Computed values

Ba4HfO6 [R-3c, #167] | r2SCAN (remark: with a line 92% as strong at 112 cm⁻¹) | phonon frequency ω of the strongest Raman-active mode with ω > 50 cm⁻¹: 78 cm-1
YInO3 [P63cm, #185] | r2SCAN | phonon frequency ω of the strongest Raman-active mode with ω > 50 cm⁻¹: 605 cm-1 | Raman efficiency of the most intense line above 50 cm⁻¹: 154.5 10⁻⁹ per cm and steradian | total Raman efficiency S_tot for shifts above 50 cm⁻¹ without LO lines: 383.2 10⁻⁹ per cm and steradian | area of the dominant Raman line normalised to that of the whole spectrum: 40 % | highest zone-centre vibrational wavenumber excluding the longitudinal-optical (LO) shift: 640 cm-1; vs experimental value: highest zone-centre phonon 611 cm⁻¹ (powder, 295 K, Raman)